First-principles data

[PET-MAD-S 1.6 (machine-learned potential)] CaTi₂Ir₃ (P4/mmm): volume = 16.7 Å³/atom
[PBEsol] Sn₂SiGe₅ (Cm), +2% (001) biaxial strain (remark: without LO-TO splitting): highest zone-center phonon frequency = 356 cm-1
[LDA] In₂BiSbTe₄ (P2/m): formation energy = -0.21 eV/atom
[PBEsol] Na₂SnTeO₆ (R3), -2% uniaxial deformation along [0001]: volume = 13.0 Å³/atom; vs experimental value: unstrained Na2SnTeO6 (P21/c): volume = 11.35 Å³/atom (diffraction)